Experimentally, unstrained SnS (Pnma) has a bulk modulus of 38.68 GPa (polycrystal, 97% dense, ultrasonic speeds). At the DFT (PBE) level, rock-salt SnS (in the SnSe lattice) shows a bulk modulus of 34 GPa.
According to DFT (PBE), Lu3 Ni6 Si2 [Im-3m, cubic] has an enthalpy of formation of -0.70 eV per atom.
According to MACE-MPA-0 (machine-learned potential), Ge2 Pb1 Se5 Si1 [Cm, monoclinic] has a frequency of the lowest Γ-point optical mode (negative values denote imaginary frequencies) of -264.1 cm⁻¹.
At the DFT (PBEsol) level, As1 Ga1 N1 Sb1 [I2_12_12_1, orthorhombic] shows an enthalpy of formation of 0.12 eV per atom.
According to DFT (PBEsol), Hf2 N3 Ti1 [C2/m, monoclinic] (-3% axial strain in the [001] direction) has a N(E) within ~0.4 eV of EF of 0.332 states/eV per atom, an E_strained − E_unstrained of 12.86 meV/atom and a stress along the uniaxial loading direction (positive for tension) of -12.84 GPa.
According to DFT (PBEsol), ordered ZnS0.75Se0.25 [P3m1, trigonal] (+2% axial strain in the [11-20] direction) has a directional harmonic mean hole mass ⟨1/mh*⟩⁻¹ of 0.362 m_e, an E_strained − E_unstrained of 2.036 meV/atom and a stress along the uniaxial loading direction (positive for tension) of 1.716 GPa.
At the HSE06@PBE level, Bi1 Li2 Nb1 O6 [R3, rhombohedral] shows a calculated lowest direct band-gap energy E_dir of 3.027 eV.
According to DFT (PBE), a 2D sheet of In1 Sb1 Se1 Te2 has a lattice parameter along the a axis of 4.225 Å, a mean NN distance of 2.949 Å, a distance between the outermost atomic planes of 6.829 Å, a shortest Sb–X distance (X in the first shell) of 2.992 Å and a longest Sb–neighbour distance in the first coordination sphere of 3.028 Å.
At the DFT (PBE) level, chalcopyrite MgSiAs2 [I-42d, tetragonal] shows a cell volume per atom of 24.1 Å³ per atom.
At the DFT (PBEsol) level, Ba1 Pb1 S6 Sn2 [P4/mmm, tetragonal] shows a cell volume per atom of 24.7 Å³ per atom.
According to SCAN, HfMo2SnS8 [C2/m] (remark: doubtful: it includes the strain energy of another functional's geometry) has an enthalpy of formation of -0.80 eV per atom.
According to DFT (PBE), cubic CaTiO3 (Cmmm starting structure) has a structural energy difference relative to the Cmcm form of 53.07 meV/atom.
According to DFT (PBEsol), Hf1 Mg1 O7 Si2 [C2, monoclinic] ((010) biaxial strain, ε = -2.4%) has a CBM effective mass of 0.75 m_e.
At the r²SCAN+D3(BJ) level, Br1 Y1 [P-3m1, trigonal] (remark: without LO-TO splitting) shows a highest optical phonon frequency at Γ of 227 cm⁻¹.
At the PBE0 level, C2 Ge1 Ti1 [P6_3mc, hexagonal] ((0001) biaxial strain, ε = -0.8%) shows a calculated bandgap of 2.60 eV.
According to BLYP, Al5 Ta3 [Pmmm, orthorhombic] ((010) biaxial strain, ε = +2.4%) has a N(E) within ~0.2 eV of EF of 0.473 states/eV per atom.